DFT results

A neutral missing lithium atom (V_Li) in Ga4 Li1 Ru1 (P4/mmm) (24 atoms/cell) was studied in DFT (PBE), where its average outward displacement of the defect's nearest neighbors equals -0.063 Å and its greatest distance moved by any host atom equals 0.089 Å. The (101) facet of rutile germanium dioxide (4.8 Å thick) was studied in DFT (LDA), where its E_vac − E_VBM equals 8.26 eV. Silicon substituting for boron (Si_B) in chalcopyrite CuBS2 (1/8 substitution) was studied in SevenNet-l3i5 (machine-learned potential), where its energy of substitution equals -0.28 eV. Ag1 In2 Li2 (R3m) was studied in PET-MAD-S 1.6 (machine-learned potential), where its incompressibility equals 46 GPa. Within DFT (PBEsol), the (100) facet of As1 Ba1 F1 Zn1 (P4/nmm) (8.4 Å thick) is found to have a surface energy σ of 0.62 J/m². Within DFT (PBE), Cd2P3I (C2/c) (remark: doubtful: the k-points may have missed a band edge, or a crossing of bands) is found to have a calculated band gap of 1.07 eV. Experimentally, it has a band gap of 1.74 eV (powder). The (100) facet of Al3 Sn1 (I4/mmm) (6.4 Å thick) was studied in DFT (PBE), where its vacuum work function equals 3.98 eV. Within PET-OMAD-S (machine-learned potential), a neutral missing tellurium atom (V_Te) (next to 3 Mo) in Mo1 Ta1 Te4 (P-6m2) (vs. pure elements, 24 atoms/cell) (remark: doubtful: it includes the strain energy of another functional's geometry) is found to have a formation energy E_f of 3.17 eV. Within DFT (PBE), the (100) facet of Cd1 Hg3 Mg1 S5 (Imm2) (4.1 Å thick) is found to have a calculated band gap of 1.61 eV. Within DFT (r2SCAN), hcp Y (P63/mmc) is found to have a mean density of states in a window of roughly ±0.2 eV centred on E_F of 1.810 states/eV per atom. The (11-20) facet of Ge1 Se1 Sn2 Te2 (P3m1) (6.5 Å thick) was studied in DFT (PBEsol) (remark: doubtful: it includes the strain energy of another functional's geometry), where its surface energy σ equals 0.42 J/m². An ultrathin sheet of S3 Se1 W2 (Cm) (number of layers: 2) was studied in r²SCAN+rVV10, where its calculated direct gap E_g,dir equals 1.551 eV.